Simulation summary

Crystal  Space group  System  Functional  Cell volume per atom [A^3/atom]  expt.
Ga6InAlN8  P-42m  biaxially strained by -1% in the (001) plane  GFN1-xTB (tight binding)  13.2  -
Nb2Al2CN3  Cmmm  -  DFT (PBEsol)  9.9  -
magnesium aluminum oxide  Imma  -  rigid-ion Morse (force field)  9.1  MgAl2O4 (Fd-3m): volume 9.42 Å³/atom (diffraction)
SiSn  F-43m  -  GFN1-xTB (tight binding)  27.4  -
W2MoS6  P3m1  -  DFT (LDA)  17.0  -
BiAlO3  P63/mmc  -  DFT (PBE)  13.2  -
HfMoCN  P3m1  -  DFT (LDA)  10.7  -
MoReS3Se  Pmm2  +0.8% uniaxial strain along [010]  rev-vdW-DF2  18.3  -